trigonal ZrLi2F6 was studied in r²SCAN+D4, where its E_form equals -3.71 eV/atom. Within DFT (r2SCAN), InTlP2Se6 (P-1) is found to have an E_form of -0.38 eV/atom. Within BEEF-vdW, zircon-type CrYO4 is found to have an E_form of -2.67 eV/atom. Within r²SCANh, palladosilicide (Pd2Si) is found to have an E_form of -0.76 eV/atom. When it is measured, the formation enthalpy is -240 kJ/mol, or -0.828 eV/atom (298 K). Tl4Nb2S11 (P-1) was studied in PBE0, where its E_form equals -0.65 eV/atom. Ag5SbS4 (Cmc2_1) was studied in DFT (PBE), where its E_form equals -0.10 eV/atom. Within PBE0, CsYZnSe3 (Cmcm) is found to have an E_form of -1.64 eV/atom. Ir3La (R-3m) was studied in vdW-DF-cx, where its E_form equals -0.51 eV/atom. Within rev-vdW-DF2, zinc-blende BeS (F-43m) is found to have an E_form of -1.18 eV/atom. In the lab, BeS (F-43m) shows a formation enthalpy of -55.8 kcal/mol (298 K). Within DFT (r2SCAN), B1 MgO is found to have an E_form of -2.96 eV/atom. In experiments on it, the formation enthalpy is -3.118 eV/atom. Within hybrid DFT (HSE06), AuI (P42/ncm) is found to have an E_form of -0.15 eV/atom. Experiment gives AuI (P42/ncm) a formation enthalpy of 0.8 kJ/mol (298 K). pyrite-type RuS2 was studied in r²SCAN-L, where its E_form equals -0.65 eV/atom. Experimentally, it has a formation enthalpy of -48.1 kcal/mol, or -0.695 eV/atom (298 K). Within DFT (r2SCAN), γ-Ge3N4 (Fd-3m) is found to have an E_form of -0.04 eV/atom. Measurements on Ge3N4 (phase not stated) find a formation enthalpy of -15.1 kcal/mol, or -0.0935 eV/atom (298 K). AlCaLiF6 (LiCAF) was studied in SCAN, where its E_form equals -3.90 eV/atom. LuNaS2 (R-3m) was studied in PBE0, where its E_form equals -2.03 eV/atom. Within revPBE, Li2Mo2O11Se2 (Pmn2_1) is found to have an E_form of -1.49 eV/atom. Within PET-OMATPES (a learned potential that was trained on r²SCAN), at its own relaxed structure and not DFT's, C15 Ir2Y (Fd-3m) is found to have an E_form of -0.88 eV/atom. In experiments on it, the formation enthalpy is -178 kJ/mol (give or take 0.029, by direct-synthesis calorimetry). Within hybrid DFT (HSE06), Zn2SiO4 (R-3) is found to have an E_form of -2.18 eV/atom. Experimentally, it has a formation enthalpy of -1644 kJ/mol (willemite, 298 K). Sm2O3 (C2/m) was studied in vdW-DF3-opt2, where its E_form equals -3.62 eV/atom. As measured, it has a formation enthalpy of -1815.4 kJ/mol (B-type monoclinic). Within DFT (PBE), Bi2Cs3I6Cl3 (P-3m1) is found to have an E_form of -1.15 eV/atom. Within HSE06+D3, GdB6 (Pm-3m) is found to have an E_form of -0.49 eV/atom. SrHI3O9 (P2_1/c) was studied in DFT (PBE), where its E_form equals -0.84 eV/atom. BaH2 (Pnma) was studied in vdW-DF-cx, where its E_form equals -0.59 eV/atom. When it is measured, the formation enthalpy is -172 kJ/mol (α, PbCl2 type, 298 K). A15 GaV3 was studied in rVV10, where its E_form equals -0.13 eV/atom.